Calculated properties

InCe3 [Pm-3m]; r²SCAN+rVV10; net magnetic moment μ 1.11 μ_B/atom
ReCr4 [I4/m], (121) surface plane; r2SCAN meta-GGA; WF 4.92 eV
2H delafossite CoCuO2, (10-10) surface plane, spin polarisation off; DFT (PBEsol); IP 4.89 eV
ZrK2O3 [Pnma]; r²SCAN+rVV10; V/N 17.5 Å³/atom; vs expt.: volume = 18.20 Å³/atom (diffraction)